When Ag2TlAlS4 (I-4) is calculated with DFT-HSE06 (remark: doubtful), the direction-averaged hole mass m_h (harmonic mean) is 0.751 m_0. Experiment gives bulk SiO2 (P42/mnm) an optical gap of 8.75 eV (single crystal, 290 K, optical absorption threshold). We ran r2SCAN+D3(BJ) on a (100) slab of rutile-type silicon dioxide (film 8.4 angstroms in thickness) and found that its theoretical minimum vertical band gap is 5.659 eV. When monoclinic Ga8Te5Se2S (No. 6) is calculated with GW (G₀W₀@r2SCAN), the theoretical band gap is 1.39 eV. We ran DFT-HSE06 on a (11-20) slab of rhombohedral SnZrBr6 (No. 148) (film 10.2 angstroms in thickness) and found that its surface energy σ is 0.09 J/m2. When a (010) slab of orthorhombic YNiGa (No. 62) (film 8.5 angstroms in thickness) is calculated with DFT-r2SCAN, the theoretical band gap is 0.00 eV. We ran DFT-HSE06 on Ag substituting for Y (Ag_Y) in rhombohedral Y3ScO6 (No. 148) (substitution level 1/12) and found that its theoretical largest gap near E_F is 3.451 eV and its theoretical gap between the highest occupied and lowest unoccupied levels is 2.137 eV. We ran HSE12s on MnPt7Si2 (I4/mmm) (remark: not the ground state) and found that its net spin moment is 0.48 μ_B/atom. We ran HISS on a (001) slab of monoclinic CoVO4 (No. 12) (film 11.8 angstroms in thickness) and found that its theoretical band gap is 3.35 eV. When P substituting for Bi in rhombohedral BiFeO3 (R3c) (1 in 8) is calculated with PBEsol+U, the theoretical largest gap near E_F is 1.828 eV and the theoretical gap between the highest occupied and lowest unoccupied levels is 1.828 eV. When a (010) slab of triclinic Mg2Pt3Pd8 (No. 2) (film 17.7 angstroms in thickness) is calculated with DFT-PBEsol, the average DOS within approximately ±0.2 eV of the Fermi level is 1.268 states/eV per atom. When a neutral Y-site vacancy (V_Y) (site 3 of 3) in monoclinic Y6TaNbO14 (No. 12) (calculated in a cell of 44 atoms) is calculated with DFT-HSE06, the mean outward NN displacement Δr around the defect is 0.208 Å and the maximum host-atom displacement is 0.367 Å. When a (11-20) slab of C40 tantalum disilicide (film 10.3 angstroms in thickness) is calculated with DFT-r2SCAN, the surface energy σ is 2.37 J/m2.